DFT results

When YInAlN3 in P21, monoclinic (+1.2% shear, axes [100] and [010]) is calculated with PBE0, the computed direct gap Eg,dir is 4.056 eV. When GeSi9 in I-4 is calculated with SevenNet-0 (machine-learned potential), the c44 is 52.40 GPa, the Poisson's ratio (Hill) is 0.280, the empirical Vickers hardness estimate is 6.954 GPa, the polycrystalline longitudinal sound velocity is 7.591 km/s, the S-wave velocity of the polycrystalline material is 4.199 km/s and the Debye temperature derived from elastic moduli is 507.4 K. We ran PBEsol on TiC2O6 in C2, monoclinic and found that its ΔEf is -1.7 eV atom⁻¹. We ran rev-vdW-DF2 on PbWS2Se2 in P2/m, monoclinic (+0.8% axial strain in the [001] direction) (remark: doubtful) and found that its D(E) averaged from about 0.2 eV below to about 0.2 eV above EF is 0.347 states/eV per atom. When Cd3S2Se in C2/m, monoclinic (biaxial ε∥ = -3.6%, (001) plane) is calculated with PBEsol, the atomic volume is 20 A^3/atom. We ran rev-vdW-DF2 on Rh2Au2CTe in P4mm (remark: doubtful) and found that its D(E) averaged from about 0.2 eV below to about 0.2 eV above EF is 0.434 states/eV per atom. As measured, unstrained CdSe (P63mc) has a volume of 28.05 Å³/atom (diffraction). We ran PBE on CdSe in Fm-3m, cubic (+1.2% axial strain in the [111] direction) and found that its atomic volume is 24 A^3/atom. We ran PBEsol on TaNb3P4 in C2 (+1.5% biaxial strain in the (001) plane) and found that its energy relative to the unstrained structure is 9.619 meV per atom and its average in-plane stress (tensile positive) is 6.463 GPa. We ran PBEsol on BaSrTa2O6 in P4/mmm, tetragonal (+0.8% axial strain in the [100] direction) (remark: doubtful: the k-mesh, or the interpolation on it, may be too coarse) and found that its DOS at the Fermi level is 0.234 states/eV per atom. We ran revPBE on Zn2HfPbO6 in R3, rhombohedral and found that its average electron effective mass is 0.29 mₑ. We ran PET-OMAD-S (machine-learned potential) on PdAgCuBi in P3m1, trigonal and found that its atomic volume is 18 A^3/atom. We ran HSE06 on Nd2CuO4 in I4/mmm, tetragonal and found that its total magnetic moment per atom is 0.8 μB/atom. When ZrNiSi2 in Pmn21, orthorhombic is calculated with LDA (remark: doubtful: it includes the strain energy of another functional's geometry), the ΔEf is -0.7 eV atom⁻¹. We ran PBEsol on a two-dimensional (2D) nanosheet of LiBr (remark: without LO-TO splitting) and found that its maximum zone-center phonon frequency (no LO-TO splitting) is 328 cm-1. We ran PBE+D3(BJ) on ordered AlSe0.5S0.5 in P-6m2, hexagonal and found that its ε(0) is 8. We ran r2SCAN+D3(BJ) on SrIn2Ag in P4/mmm, tetragonal and found that its computed band gap Eg is 0.0 eV. We ran LDA on ordered Zr0.25Ti0.75Si in Pmm2, orthorhombic (remark: doubtful: it relaxed to a cell whose proportions differ from the given one's by over 8%) and found that its ΔEf is -0.6 eV atom⁻¹. We ran PBE+D3(BJ) on HfTaSe4 in C2/m, monoclinic (biaxial ε∥ = -3%, (001) plane) and found that its D(E) averaged from about 0.2 eV below to about 0.2 eV above EF is 0.352 states/eV per atom, its energy relative to the unstrained structure is 13.05 meV per atom and its average in-plane stress (tensile positive) is -3.326 GPa. We ran PBE on Be3Fe20C6 in Fm-3m and found that its total magnetic moment per atom is 1.2 μB/atom. We ran r2SCAN on B2 NiAl and found that its D(E) averaged from about 0.2 eV below to about 0.2 eV above EF is 0.404 states/eV per atom and its ⟨vF⟩ is 7.487 10⁵ m/s. When Ca2ScNbO6 in P4/mmm, tetragonal (under 1.5 GPa) is calculated with PBEsol, the atomic volume is 13 A^3/atom. We ran LDA on ordered GaP0.25As0.75 in Cm, monoclinic (remark: doubtful: it includes the strain energy of another functional's geometry) and found that its ΔEf is -0.3 eV atom⁻¹. We ran WC on AuCu3-type ScIn3 in Pm-3m (on the lattice of YIn3) and found that its D(E) averaged from about 0.2 eV below to about 0.2 eV above EF is 0.519 states/eV per atom. We ran PBE on ordered Sn0.25Ge0.75 in Cm, monoclinic (+1.5% shear, axes [001] and [100]) and found that its D(E) averaged from about 0.4 eV below to about 0.4 eV above EF is 0.107 states/eV per atom, its energy relative to the unstrained structure is 0.611 meV per atom and its σ_shear is 0.450 GPa. Experimentally, Fe (bct, I4/mmm) has a saturation moment per atom of 2.2 μB (40 K, 0.8 nm film on MgO(001), Au capped, polarised neutron reflection). We ran LDA on Fe in I4/mmm, tetragonal (remark: doubtful) and found that its total magnetic moment per atom is 0.0 μB/atom. We ran LDA on ordered Hf0.5Zr0.5O2 in I41/a, tetragonal and found that its computed band gap Eg is 4.2 eV. Experiment gives unstrained Cs2PtCl6 (Fm-3m) a volume of 29.41 Å³/atom (diffraction). When Cs2PtCl6 in Fm-3m, cubic (-0.75% axial strain in the [001] direction) is calculated with PBE, the atomic volume is 33 A^3/atom. We ran SevenNet-0 (machine-learned potential) on YbMg2Bi2 in P-3m1, trigonal (biaxial ε∥ = +2.4%, (0001) plane) and found that its lowest optical phonon frequency at Γ (imaginary shown as negative) is 45.94 cm-1. Experimentally, unstrained MoTe2 (P63/mmc) has a volume of 24.96 Å³/atom (diffraction). We ran rev-vdW-DF2 on 2H-MoTe2 (biaxial ε∥ = +1%, (0001) plane) and found that its atomic volume is 26 A^3/atom. When a two-dimensional (2D) nanosheet of Sb2SeTe2 (under an in-plane biaxial strain of +1.2%) is calculated with PBEsol (remark: doubtful), the valence band maximum below the vacuum level is 5.0 eV. We ran r2SCAN on ordered AlP0.5As0.5 in R3m, rhombohedral (biaxial ε∥ = -1.2%, (0001) plane) and found that its energy relative to the unstrained structure is 3.822 meV per atom and its average in-plane stress (tensile positive) is -2.329 GPa. When thortveitite-type Ca2As2O7 is calculated with PBEsol, the atomic volume is 14 A^3/atom.